Computed values

According to PBEsol, Pd1 Se2 Zr6 (P6̄2m, No. 189) has an average DOS within approximately ±0.2 eV of the Fermi level of 0.577 states/eV per atom, a G_Hill of 60.73 GPa, a Young's modulus (Voigt–Reuss–Hill average) of 157.9 GPa, an elastic constant C11 of 211.2 GPa, an elastic constant C12 of 89.57 GPa and an elastic constant C13 of 97.15 GPa.
At the r2SCAN level, Mg1 S4 V2 (Fd3̄m, No. 227) shows a D_calc of 3.162 g/cc, an average nearest-neighbor distance of 2.419 Å, a lattice parameter a of 10.22 Å and a ⟨d_NN⟩ (S site, 4-fold coordination) of 2.439 Å.
According to MACE-MPA-0 (machine-learned potential), Al3 As1 In1 P1 Sb2 (I2₁2₁2₁, No. 24) has an incompressibility of 61 GPa.
At the GAM level, Mg3CdPbSeTe4 (Cm) shows a θ_D^el of 136.5 K.
According to PET-OMAD-S (machine-learned potential), stannite Cu₂CdGeTe₄ (+2.4% equibiaxial strain in (001), other strain components zero) has a strain energy E_s of 10.71 meV/atom and a half-trace of the in-plane stress tensor (compression negative) of 2.415 GPa.
At the HSE06 level, Na2 S1 Se3 Ta2 (P3m1, No. 156) shows a theoretical E_g of 0.92 eV.
At the PBEsol level, Al1 Au9 Sn2 (P4/mmm, No. 123) shows a theoretical E_g of 0.00 eV.
Experimentally, unstrained TiAl3 (phase not stated) has a band gap of 0 eV (metallic, no gap). At the HSE06 level, L12 TiAl₃ (Pm3̄m, No. 221) (-2% uniaxial strain parallel to [110]) shows a theoretical E_g of 0.00 eV.
Experimentally, ZnPo (F-43m) has a density of 7.2 g/cm³ (sphalerite) and a = 6.309 Å (X-ray powder diffraction). According to r2SCAN, ZnPo (F-43m) has a D_calc of 7.198 g/cc, an average nearest-neighbor distance of 2.739 Å, a lattice parameter a of 6.326 Å and a ⟨d_NN⟩ (Zn site, 4-fold coordination) of 2.739 Å.
At the HSE06 level, Ba1 Li2 Nb2 O7 (I4/mmm, No. 139) (using the Li₂SrNb₂O₇ cell parameters) shows a theoretical E_g of 3.00 eV.
According to SCAN+rVV10, Hf1 S2 Se2 Ti1 (Cm, No. 8) (remark: doubtful: the gap is so narrow that the bands may be inverted) has a harmonic average of the effective mass of holes over crystal directions of 0.251 m_0.
Measurements on unstrained CuGaTe2 (chalcopyrite, I-42d) find a band gap of 1.2 eV (300 K). According to TASK, chalcopyrite CuGaTe₂ (-1.5% uniaxial strain parallel to [100]) has a theoretical smallest valence-to-conduction band gap at the same k-point of 1.101 eV.
At the r2SCAN level, K4WO5 (I4) (+1% biaxial strain in the (110) plane) shows a theoretical smallest valence-to-conduction band gap at the same k-point of 3.905 eV.
At the HSE06 level, Ni1 Pt2 Si3 Zr3 (Imm2, No. 44) (using the Ti₃Pt₂NiSi₃ cell parameters) shows a theoretical smallest valence-to-conduction band gap at the same k-point of 1.506 eV.
According to SCAN, GaBN2 (P3m1) (-1% biaxial strain in the (0001) plane) has a harmonic average of the effective mass of holes over crystal directions of 0.675 m_0, a strain energy E_s of 2.980 meV/atom and a half-trace of the in-plane stress tensor (compression negative) of -5.470 GPa.
At the HSE06+D3 level, Cl3 Si1 (R3̄, No. 148) shows a theoretical E_g of 6.40 eV.
At the WC level, Be2 Cd2 S1 Se3 (P3m1, No. 156) shows a mean atomic volume of 21.4 Å³ per atom.
At the LDA level, Br6 Cd1 Sn2 (P3̄1m, No. 162) shows an elastic constant C33 of 33.73 GPa, an elastic constant C44 of 11.45 GPa and a Poisson's ratio (Voigt–Reuss–Hill average) of 0.344.
At the PBEsol level, Au1 Cu4 Rh1 (Pmmm, No. 47) (ε_biax = -1.5% in the (001) plane) shows an average DOS within approximately ±0.2 eV of the Fermi level of 0.712 states/eV per atom, a strain energy E_s of 3.184 meV/atom and a half-trace of the in-plane stress tensor (compression negative) of -2.518 GPa.
According to PBEsol, TaNbN2 (Imm2) (-3% biaxial strain in the (001) plane) has a distance from N to its farthest first-shell neighbor of 2.244 Å and a perpendicular strain ε_⊥ along the (001) normal of 1.508 %.
At the HSE06 level, As1 Cs1 F4 (C2, No. 5) shows a theoretical smallest valence-to-conduction band gap at the same k-point of 6.265 eV.
According to MACE-MPA-0 (machine-learned potential), Ga1 N1 Zr6 (R3̄, No. 148) has a lowest q = 0 optical phonon frequency ν_opt (minus sign if imaginary) of 65.86 cm^-1.
At the PBEsol level, Ba2 Lu1 O6 Ta1 (P4/mmm, No. 123) (remark: doubtful: the gap is so narrow that the bands may be crossed or inverted) shows a theoretical E_g of 0.11 eV.
According to HSE06+D3(BJ), C₄₆H₅₄Si₂ (P1̄, No. 2) (remark: doubtful: the cell isn't fully relaxed) has a lowest q = 0 optical phonon frequency ν_opt (minus sign if imaginary) of 28.31 cm^-1.
According to DD-PBE0, Cr2 K1 O8 Rb1 Sr1 (R3m, No. 160) (+4.5% equibiaxial strain in (0001), other strain components zero) has a theoretical smallest valence-to-conduction band gap at the same k-point of 6.406 eV.
At the PBE0-1/3 level, Al4 As3 Ga4 Sb5 (P3m1, No. 156) shows a theoretical smallest valence-to-conduction band gap at the same k-point of 1.372 eV.
At the SevenNet-l3i5 (machine-learned potential) level, Ca2 O6 Ta1 Zr1 (Fm3̄m, No. 225) (remark: without LO-TO splitting) shows a top zone-centre optical mode of 835 cm^-1.
At the r2SCAN level, Ca1 Pb2 Te3 (P3̄m1, No. 164) shows a θ_D^el of 195.2 K.
At the PBEsol level, Nb4 Ti1 (I4/m, No. 87) shows a lowest q = 0 optical phonon frequency ν_opt (minus sign if imaginary) of 126.2 cm^-1.
According to PET-OMat-S (machine-learned potential), Fe1 Ga3 La1 (I4mm, No. 107) (remark: doubtful: it relaxed to a cell whose proportions differ from the given one's by over 8%) has a G_Hill of 23.55 GPa, a Young's modulus (Voigt–Reuss–Hill average) of 63.19 GPa, an elastic constant C11 of 110.7 GPa, an elastic constant C12 of 20.29 GPa, an elastic constant C13 of 63.91 GPa and an elastic constant C33 of 92.47 GPa.
According to MACE-MPA-0+D3(BJ) (machine-learned potential), Al2 Ca3 O6 (I4/mmm, No. 139) has an incompressibility of 146 GPa.
At the PBEsol level, Ag1 F6 K1 Zn2 (P4/mmm, No. 123) shows an electron effective mass m* of 0.49 m_0.